First-principles data

GGA-PBEsol gives SrCa4Mg in P4/mmm a volume of 39.1 Å³/atom. PET-OMat-S (machine-learned potential) predicts that NiRu₃ in P4/mmm has a volume of 13.1 Å³/atom. SevenNet-l3i5 (machine-learned potential) predicts that Ba₆O₂SiSn in P4/mmm has a volume of 32.8 Å³/atom. r²SCAN predicts that HgS₄SnZn₂ in I-42m ((001) plane strained biaxially by -3%) has a volume of 23.5 Å³/atom. rev-vdW-DF2 predicts that SnZr2Te3Se3 in P3m1 has a volume of 28.3 Å³/atom. r²SCAN gives PtRu₇ in Fmm2 (+1% axial strain in the [010] direction) a volume of 13.8 Å³/atom. rev-vdW-DF2 gives Mo₃Se₈Ta in P-3m1 a volume of 20.7 Å³/atom. MACE-MPA-0+D3(BJ) (machine-learned potential) gives Mg₂N₄SiSn in I-42m (at 1.5 GPa) a volume of 12.0 Å³/atom. HSE predicts that Ge₂In₂O₇ in Fd-3m (+2.4% axial strain in the [110] direction) has a volume of 10.5 Å³/atom. Measurements on unstrained Ge2In2O7 (C2/m) find a volume of 12.54 Å³/atom (diffraction). HSE predicts that Ru6PtNi2 in P-3m1 (at 3 GPa) has a volume of 12.9 Å³/atom. vdW-DF2 gives Al₄BrClI₂S₄ in P1 a volume of 30.6 Å³/atom. rMS-RPBEl predicts that GePtTi in P4/nmm ((001) plane strained biaxially by +1.5%) has a volume of 18.7 Å³/atom. GGA-PBEsol gives wurtzite InSb a volume of 34.6 Å³/atom. In the lab, InSb (F-43m) shows a volume of 33.98 Å³/atom (diffraction). SG4 predicts that RbNaCu4Cl4I2 in Pm has a volume of 25.3 Å³/atom. r²SCAN gives Ta2Nb3Ti2 in R-3m a volume of 17.7 Å³/atom. GGA-PBEsol predicts that CdCs₂Te₂ in Ibam has a volume of 44.1 Å³/atom.